DFT results

compound; symmetry; case; method; remark; result; lab value
Zn3CdS2Se2; R3m, rhombohedral; constrained to the MgZn3S2Se2 lattice; DFT-PBEsol; -; calculated bandgap 0.79 eV; -
In5P3Sb2; Imm2, orthorhombic; -; r²SCAN+D3(BJ)-ATM; -; calculated bandgap 0.00 eV; -
GaIn3P4; Amm2, orthorhombic; -; PET-MAD-S 1.6+D3(BJ) (machine-learned potential); -; "isotropic average of the lattice thermal conductivity tensor at 300 K 39.91 W m-1 K-1; isotropic average of the lattice thermal conductivity tensor at 300 K in the absence of isotopic disorder 40.44 W m-1 K-1"; -
paramontroseite VO2; Pnma; -2.4% biaxial strain in the (010) plane; DFT-HSE06; -; "highest spin magnetic moment among all atomic sites 0.878 Bohr magnetons; E_strain 8.612 meV atom⁻¹; mean in-plane stress σ_∥ (positive = tensile) -5.248 GPa"; -
Cd2KRbCl4Br2; I4/mmm, tetragonal; -; AM05; -; V/N 29.9 A^3/atom; -
SrS2 (strontium disulfide); I4/mcm, tetragonal; -; DFT-HSE06; -; calculated bandgap 2.37 eV; SrS2 (C2/c): band gap 2.47 eV (nanostructure, diffuse reflectance)
Co8Ru; I4/mmm, tetragonal; -; MACE-MPA-0 (machine-learned potential); without LO-TO splitting; maximum zone-center phonon frequency (no LO-TO splitting) 226 cm-1; -
Co3GeAl2; P4/mmm; -; PET-OMat-S (machine-learned potential); -; formation enthalpy -0.42 eV/atom; -
BeNa2S2; Ibam, orthorhombic; -; PET-OMAD-S (machine-learned potential); -; formation enthalpy -1.12 eV/atom; -
CoInSi; P21/m; +1% biaxial strain in the (010) plane; DFT-HSE06; -; calculated bandgap 0.00 eV; -
Ag3P11; Cm, monoclinic; -; DFT-PBEsol; -; V/N 19.8 A^3/atom; volume 20.31 Å³/atom (diffraction)
ZnHg3Se4; R3m, rhombohedral; +1% biaxial strain parallel to (11-20); MACE-MPA-0 (machine-learned potential); -; "E_strain 1.308 meV atom⁻¹; mean in-plane stress σ_∥ (positive = tensile) 0.723 GPa"; -
CaLi4Sb2; R-3m, rhombohedral; -; DFT-PBEsol; -; V/N 21.2 A^3/atom; -
Fe5Co; Cmmm; -; v2-sregTM; -; "density of states within about 0.2 eV of the Fermi energy 0.540 states/eV per atom; spin polarisation in the vicinity of the Fermi level 8.65 %; highest spin magnetic moment among all atomic sites 2.576 Bohr magnetons"; -
Sr2Ba4Te3S3; Cm, monoclinic; -; revTPSS; -; calculated bandgap 1.76 eV; -
AuZn4; Immm; on the lattice of AuAg4; DFT-PBEsol; without LO-TO splitting; maximum zone-center phonon frequency (no LO-TO splitting) 119 cm-1; -
FeSc; Pm-3m, cubic; -; MACE-MPA-0 (machine-learned potential); -; V/N 15.6 A^3/atom; -
Au2LaSi2; I4/mmm, tetragonal; -; HSEsol; -; V/N 19.0 A^3/atom; volume 19.15 Å³/atom (diffraction)
SnScLa2N; P4/mmm, tetragonal; -; SCAN; doubtful: it includes the strain energy of another functional's geometry; formation enthalpy -1.16 eV/atom; -
BeGePAs; I2_12_12_1, orthorhombic; -; DFT-PBEsol; -; conduction-band effective mass 0.31 mₑ; -
InAuTe4; C2/m, monoclinic; -3% biaxial strain parallel to (001); optB86b-vdW; -; density of states within about 0.2 eV of the Fermi energy 0.450 states/eV per atom; -
SnGeO4; Cmmm; -1.5% biaxial strain in the (001) plane; DFT-r2SCAN; -; "lattice constant a 6.340 angstrom; lattice constant b 6.453 angstrom; length of lattice vector c 3.084 angstrom; ρ_calc 6.721 g/cm^3; nearest-neighbor distance averaged over all atoms 1.911 angstrom; minimum distance from Ge to its nearest neighbors 1.848 angstrom"; -
SnGe5P6; Cm, monoclinic; -; r²SCAN+D3(BJ); -; "lattice constant a 6.362 angstrom; lattice constant b 11.02 angstrom; length of lattice vector c 7.975 angstrom; ρ_calc 4.113 g/cm^3; nearest-neighbor distance averaged over all atoms 2.355 angstrom; lattice angle β of the conventional cell 105.4 °"; -
RbZnP; P63/mmc; on the lattice of KZnP; DFT-HSE06; -; calculated bandgap 1.68 eV; -
AgLa2Mg3; Pmm2, orthorhombic; -; DFT-PBEsol; -; V/N 25.8 A^3/atom; -
NbP; Pnma; -; PBEsol+DMFT; -; "long-time d-shell moment in the paramagnet (maximum over sites) 0.082 Bohr magnetons; maximum equal-time d-shell moment 1.722 Bohr magnetons; QP mass enhancement 1.096"; -
Ru2La2SiGe; Imma, orthorhombic; -; DFT-PBEsol; -; "density of states within about 0.4 eV of the Fermi energy 0.700 states/eV per atom; polycrystalline shear modulus in the Voigt-Reuss-Hill approximation 40.11 GPa; VRH Young's modulus 102.9 GPa; highest zone-center phonon frequency of the computed cell 355.2 cm-1; enthalpy of mixing ΔH_mix from the P4/nmm end members LaRuGe and LaRuSi -0.264 meV atom⁻¹; ν (Hill average) 0.282"; -
BP (boron phosphide); P-6m2, hexagonal; uniaxial strain ∥ [1-100]: -3%, transverse dimensions constant; HISS; -; calculated bandgap 1.20 eV; unstrained BP (adamantine, F-43m): band gap 2.0 eV (300 K)
AlInMgSe4; I-4, tetragonal; -; PET-OMAD-S (machine-learned potential); -; formation enthalpy -0.83 eV/atom; -
Al2PSb; P3m1; +3% biaxial strain in the (0001) plane, other dimensions held; DFT (LDA); doubtful: the gap is so narrow that the bands may be crossed or inverted; calculated E_g (direct) 0.017 eV; -
ScKO2; P4/nmm, tetragonal; -; DFT-PBEsol; -; formation enthalpy -2.79 eV/atom; -
RuNbTaN3; Amm2, orthorhombic; -; DFT-PBEsol; -; formation enthalpy -0.69 eV/atom; -